r²SCAN+rVV10 predicts that Sr3Nb4O12 in #204 has a theoretical band gap E_g of 0.00 eV.

HSE06+D3 predicts that NaBiTe2 in #166 has a theoretical band gap E_g of 1.68 eV.

hybrid DFT (HSE06) predicts that SrLaFeO4 in #107 has a theoretical band gap E_g of 3.62 eV.

hybrid DFT (HSE06) gives Cu16Mg7CrSn8Te32 in #23 a theoretical band gap E_g of 0.64 eV.

r²SCAN+rVV10 gives In16Nb15TcO48 in #146 (no spin) a theoretical band gap E_g of 0.14 eV.

hybrid DFT (HSE06) predicts that BeO (beryllium monoxide) in #136 has a theoretical band gap E_g of 9.09 eV. In the lab, BeO (wurtzite, P63mc) shows a band gap of 10.6 eV.

hybrid DFT (HSE06) predicts that Na2SrI4 in #65 has a theoretical band gap E_g of 4.73 eV.

DFT (r2SCAN) predicts that LaFeRhSi2 in #129 (no spin) has a theoretical band gap E_g of 0.00 eV.

hybrid DFT (HSE06) predicts that Ag3SbSe3 in R3c has a theoretical band gap E_g of 1.11 eV.

DFT (r2SCAN) predicts that MnCo7Pd24 in #221 has a theoretical band gap E_g of 0.00 eV.

r²SCAN+rVV10 gives TiRh2Cu in #123 a theoretical band gap E_g of 0.00 eV.

hybrid DFT (HSE06) predicts that Cu2InGaSe4 in #82 has a theoretical band gap E_g of 1.11 eV.